Computed values

crystal & space group & system & experimental value & functional & calculated band-gap energy [eV] \\
\hline
MnFeAl & I4mm & - & - & HSE12 & 0.00 \\
molybdenum cobalt nickel silicide (Mo$_2$CoNiSi$_2$) & #160 & (11-20) surface plane, t$_{film}$ = 7.7 Å & - & DFT (LDA) & 0.00 \\
zirconium cobalt silicide (Zr$_2$CoSi$_2$) & #12 & (010) surface plane, t$_{film}$ = 7.7 Å & - & DFT-r2SCAN & 0.00 \\
strontium lithium silver oxide (SrLiAgO$_2$) & #115 & - & - & DFT-HSE06 & 3.07 \\
Pt$_2$Cu$_5$ intermetallic & #15 & (001) surface plane, t$_{film}$ = 17.0 Å & - & DFT-HSE06 & 0.00 \\
FeCo$_4$Al$_5$ intermetallic & #123 & (110) surface plane, t$_{film}$ = 6.0 Å & - & DFT-r2SCAN & 0.00 \\
tin telluride (Sn$_3$Te) & #123 & (110) surface plane, t$_{film}$ = 9.2 Å & - & DFT-HSE06 & 0.00 \\
In$_3$GaTeSeS$_2$ & #6 & - & - & DD-RSH-CAM & 1.41 \\
cadmium titanium oxide (Cd$_2$TiO$_4$) & #95 & - & - & DFT-HSE06 & 3.39 \\
cadmium mercury oxide (Cd$_2$HgO$_3$) & #9 & - & - & HSEsol & 1.25 \\
barium strontium oxide (Ba$_2$SrO$_3$) & #71 & - & - & TPSS & 2.26 \\
B$_5$P$_2$AsSb$_2$(100) slab & #5 & t$_{film}$ = 7.7 Å & - & DFT-r2SCAN & 0.41 \\
Pt2Sn5 & R-3m & (10-11) surface, 7.8 Å film & - & DFT-HSE06 & 0.00 \\
indium gallium selenide (InGa$_3$Se$_4$) & #8 & two-dimensional structure, 2-layer-thick film & - & r2SCAN+D3(BJ) & 1.80 \\
tin telluride (Sn$_2$Te$_3$) & #166 & two-dimensional structure, 3-layer-thick film & - & DFT-PBEsol & 0.00 \\
KHS(110) slab & #26 & t$_{film}$ = 4.1 Å & - & DFT-HSE06 & 3.85 \\
HfSe2 & R-3m & sheet, 4 layers & bulk HfSe2 (P-3m1): band gap = 1.13 eV & HSE06+D3 & 1.12 \\
RbAuSeS$_2$(110) slab & #15 & t$_{film}$ = 10.9 Å & - & DFT-r2SCAN & 1.95 \\
ruthenium aluminum silicide (RuAl$_6$Si$_2$) & #189 & (10-10) surface plane, t$_{film}$ = 11.7 Å & - & r2SCAN+SOC & 0.00 \\
Y$_3$PtIn$_5$ intermetallic & #189 & (10-10) surface plane, t$_{film}$ = 19.2 Å & - & HSEsol & 0.00 \\
hexagonal diamond Si & P63/mmc & - & band gap = 1.2 eV (4-layer polytype, optical transmission) & DFT-HSE06 & 0.99 \\
beta-NaFeO2-type MgSnN$_2$ & - & - & MgSnN2 (alloy, Fm-3m): band gap = 2.3 eV & DFT-HSE06 & 2.34 \\
Mg$_2$CuAs$_2$O$_8$(001) slab & #2 & t$_{film}$ = 12.4 Å & - & DFT-HSE06 & 4.08 \\
strontium arsenide (Sr$_3$As$_2$) & #71 & - & - & DFT-HSE06 & 0.70 \\
yttrium silver sulfide (YAgS$_2$) & #156 & (11-20) surface plane, t$_{film}$ = 8.0 Å & - & vdW-DF3-opt1 & 2.28 \\
tin germanide (SnGe$_2$) & #12 & (100) surface plane, 18.9 Å slab, dangling bonds saturated with H & - & EV93 & 0.30 \\
BaFeCoP2 & I-4m2 & - & - & DFT-PBEsol & 0.00 \\
Mg2Zn3S4Te & R3m & - & - & DFT-r2SCAN & 0.72 \\
SrHN & Pnma & - & - & HSEsol & 3.07 \\
RuZn4 & I4/m & (110) surface, 13.2 Å film & - & HISS & 0.00 \\
In$_2$SbBi & #122 & - & - & DFT-HSE06 & 0.00 \\
Co$_2$NiAl intermetallic & #119 & (100) surface plane, t$_{film}$ = 3.6 Å & - & DFT-HSE06 & 0.00 \\